Simulation summary

According to r2SCAN meta-GGA, W2MoO7F2 (space group C2) has a reflectance contrast between polarisations at 555 nm of 11 points.

At the DD-RSH-CAM with spin-orbit coupling level, ordered Ge0.125Si0.875C (space group Pmm2) shows a calculated band gap of 2.41 eV.

According to DFT (PBEsol), V3B8(11-3) surface (space group C2/m) has a WF of 4.74 eV.

At the Boltzmann equation in r2SCAN, with Ba's mass set to 87.6 level, Ba2AlTaO6 (space group Fm-3m) (temperature: 300, grain: 20, mass of: Ba, mass: 87.6) shows a relative coherence contribution to the lattice thermal conductivity at room temperature (BTE, r2SCAN, one element's mass changed) of 4.89 %, a relative weight of four-phonon processes in the scattering of heat-conducting phonons at room temperature after changing the mass of one atomic species (r2SCAN Boltzmann transport) of 3.9 %, a phonon MFP at 50% κL accumulation at room temperature from the r2SCAN BTE with the atomic mass of one element modified of 35.6 nm, a lattice thermal conductivity along the a axis at room temperature from the Boltzmann transport equation in r2SCAN with the atomic mass of one element changed of 8.12 W/(m·K), a b-axis lattice thermal conductivity at room temperature (BTE, r2SCAN) with the atomic mass of one element changed of 8.12 W/(m·K) and a lattice thermal conductivity along the c axis at room temperature (BTE, r2SCAN, one element's mass modified) of 8.12 W/(m·K).

At the Boltzmann equation in r2SCAN level, AlTi3Si3O12N (space group R3) (temperature: 300) shows an average lattice thermal conductivity at room temperature (r2SCAN) of 8.6 W/(m·K), a lattice thermal conductivity along the least conductive direction at room temperature (BTE, r2SCAN) of 7.93 W/(m·K), a κL anisotropy (max/min) at room temperature from the r²SCAN phonon BTE of 1.26, a mean relative phonon linewidth at room temperature (BTE, r2SCAN) of 1.30 % and a proportion of κL due to wave-like phonon tunnelling at room temperature (Boltzmann equation, r2SCAN) of 6.00 %.

At the r2SCAN meta-GGA level, La6Al14Sn20Sb19 (space group P-3m1) shows a G of 27 GPa and a Young's modulus of 70 GPa.

At the r2SCAN meta-GGA level, K2TlGaSn4 (space group Cc) shows a ρ_calc of 5.51 g/cm3, an energy relative to the most stable decomposition products of -3 meV per atom and a cohesive energy per atom of 2.68 eV/atom.

At the r2SCAN+U level, CuO (space group P2/m) shows a volume per atom of 10.7 Å³/atom. Experimentally, CuO (C2/c) has a volume of 10.13 Å³/atom (diffraction).

At the r2SCAN meta-GGA level, Ba2BiAlTe3Se2 (space group Pnma) shows a G of 14 GPa and a Young's modulus of 36 GPa.

At the HSE06 hybrid DFT level, KScBr4 (space group P2/c) shows a calculated Eg (direct) of 4.50 eV, a calculated Eg^SOC of 4.44 eV, a ρ_calc of 3.12 g/cm3 and an energy relative to the most stable decomposition products of 29 meV per atom.

According to Boltzmann equation in r2SCAN+U, PbCu2MoO6 (space group Pbca) (temperature: 300) has a mean fractional phonon linewidth ⟨Γ/ω⟩ at room temperature from r²SCAN+U of 3.8 % and a relative coherence contribution to the lattice thermal conductivity at room temperature (r2SCAN+U) of 46 %.

According to r2SCAN, with HSE06's ε∞, Na6Cu3ZrTi2O12 (space group C2/m) has a highest zone-centre vibrational frequency including the LO shift of 687 cm-1 and a static birefringence of 6.03.

According to r2SCAN meta-GGA, Y2Mo3O12 (space group C2/c) has a ρ_calc of 4.80 g/cm3, an energy relative to the most stable decomposition products of -16 meV per atom and a cohesive energy per atom of 6.21 eV/atom. As measured, Y2Mo3O12 (tetragonal, P-421m) has a density of 4.79 g/cm³.

At the r2SCAN meta-GGA level, RbTlZn3O4 (space group C2) (temperature: 300) shows a κph ∥ c (300 K, BTE, r2SCAN) of 1.67 W/(m·K).

According to Boltzmann equation in PET-MAD, on a structure that the potential relaxed and DFT didn't, Mg18Se5S13 (space group R3m) (temperature: 300) has a mean lattice thermal conductivity κL at room temperature (BTE, machine learning potential) of 9.23 W/(m·K), a lattice contribution to the thermal conductivity at room temperature, maximum over all directions (Boltzmann transport, machine-learnt potential) of 9.71 W/(m·K), a lattice contribution to the thermal conductivity at room temperature, minimized over direction (Boltzmann equation, ML interatomic potential) of 8.99 W/(m·K), a ratio of κL along the most conductive direction to that along the least conductive at room temperature (Boltzmann transport, ML interatomic potential) of 1.08, a directionally averaged lattice thermal conductivity κL of the isotopically pure crystal at room temperature from the phonon BTE with an ML potential of 9.55 W/(m·K) and a mean relative phonon linewidth at room temperature (BTE, machine-learning potential) of 0.70 %.

At the r2SCAN meta-GGA level, Hf4TiSn3O16 (space group Immm) shows an enthalpy of formation of -2.97 eV/atom.